{"compound": "Mn2AgSnSe4", "space_group": "I-42m", "system": "neutral Sn vacancy, 32-atom cell", "method": "HSE06", "net spin moment of the cell [μB]": 0.000, "largest spin moment on one atom [μB]": 4.363}
{"compound": "Zr3C", "system": "slab model of the (11-20) surface, thickness ~8 Å, Hf replacing the outermost Zr atoms", "method": "PBEsol", "work function [eV]": 3.4}
{"compound": "MoWTa2O11", "space_group": "R3m", "method": "TPSS", "mean electron effective mass [electron masses]": 0.70}
{"compound": "Zn3Co2Sr", "space_group": "P6/mmm", "system": "neutral vacancy on the Co sublattice, pure-element reservoirs, 36-atom supercell", "method": "r²SCAN+rVV10", "formation energy [eV]": -0.4}
{"compound": "Mg2STe", "space_group": "R3m", "system": "(11-20) surface, 10.6 Å film", "method": "PBEsol+SOC", "remark": "doubtful: it includes the strain energy of another functional's geometry", "surface energy [J/m²]": 0.4}
{"compound": "Hf3Y4O12", "space_group": "P-1", "method": "r²SCAN", "remark": "doubtful", "mean electron effective mass [electron masses]": 1.48}
{"compound": "CoFe3Mn (0 1 0)", "space_group": "Imm2", "system": "t_film = 5.2 Å", "method": "r²SCAN", "remark": "doubtful: the result may owe much to the strain of another method's geometry", "largest spin moment on one atom [μB]": 3.740}
{"compound": "3R-copper(I) aluminate (11-20)", "system": "t_film = 8.5 Å", "method": "PBEsol", "electron affinity [eV]": 3.1}
{"compound": "SrPt3", "space_group": "C2/m", "system": "Ag substituting for Pt (site 2 of 3), 1 in 27", "method": "HSE06", "density of states within about 0.4 eV of the Fermi level [states/eV per atom]": 0.438}
{"compound": "Ba3GeO", "space_group": "Pnma", "system": "(100) surface, 7.5 Å film", "method": "HSE06", "calculated band gap [eV]": 0.3, "experiment": "bulk Ba3GeO (orthorhombic inverse perovskite, Pnma): band gap 0.58 eV (ceramic, 300 K, diffuse reflectance)"}
{"compound": "YFePdSi2", "space_group": "I-4m2", "system": "(100) surface, 5.9 Å film", "method": "HISS", "remark": "doubtful: it includes the strain energy of another functional's geometry", "surface energy [J/m²]": 1.2}
{"compound": "dipotassium tritelluride (K2Te3)", "space_group": "Pnma", "system": "substitutional Rb on the K site, 1 of 24 replaced", "method": "LDA", "remark": "doubtful: it includes the strain energy of another functional's geometry", "substitution energy [eV]": 0.0}
{"compound": "SrCa2Cu9", "space_group": "C2/m", "system": "(100) surface, 8.4 Å film", "method": "r²SCAN", "surface energy [J/m²]": 1.0}
{"compound": "dicopper trioxide (Cu2O3)", "space_group": "Fdd2", "system": "(1 1 0) facet, t_film = 3.7 Å", "method": "mBEEF", "calculated smallest direct gap [eV]": 0.282}
{"compound": "LaCa4Sr2 (11-20)", "space_group": "P3m1", "system": "t_film = 7.8 Å", "method": "PBEsol", "surface energy [J/m²]": 0.5}
{"compound": "NbLiTe2", "space_group": "P63/mmc", "system": "neutral Nb antisite on the Te site, pure-element reservoirs, 32-atom supercell", "method": "HSE06", "remark": "doubtful: it includes the strain energy of another functional's geometry", "formation energy [eV]": 4.8}
{"compound": "Mo5S3Se7", "space_group": "Cm", "system": "substitutional Te on the S site (site 2 of 3), 11.1% Te doping", "method": "HSE06+D3(BJ)", "calculated widest gap near the Fermi level [eV]": 1.453, "calculated gap between filled and empty levels [eV]": 1.453}
{"compound": "RhRuCaAs2", "space_group": "I-4m2", "method": "MS-B86bl", "remark": "doubtful: it includes the strain energy of another functional's geometry", "formation energy [eV per atom]": -0.7}
{"compound": "Co3Ti2Y", "space_group": "P4/mmm", "method": "r²SCAN", "lattice constant a [Å]": 2.981, "lattice constant c [Å]": 9.807}
{"compound": "AlAu5Pd6", "space_group": "Immm", "system": "neutral vacancy on the Pd sublattice (next to 1 Al, 7 Au and 5 Pd), pure-element reservoirs, 24-atom supercell", "method": "r²SCAN+SOC", "remark": "doubtful: it includes the strain energy of another functional's geometry", "formation energy [eV]": 1.1}
{"compound": "CsLaSTe", "space_group": "R3m", "method": "SG4", "volume [Å³ per atom]": 36}
{"compound": "Pt2BiSb", "space_group": "P-6m2", "system": "neutral Sb vacancy, 32-atom cell", "method": "r²SCAN+SOC", "density of states within about 0.4 eV of the Fermi level [states/eV per atom]": 0.479}
{"compound": "Ga3N2P (10-10)", "space_group": "P31m", "system": "t_film = 5.1 Å", "method": "HSE06", "calculated band gap [eV]": 2.1}
{"compound": "V2Fe3Si", "space_group": "P63/mmc", "system": "(10-10) surface, 8.0 Å film", "method": "r²SCAN+rVV10", "remark": "doubtful", "work function [eV]": 4.6}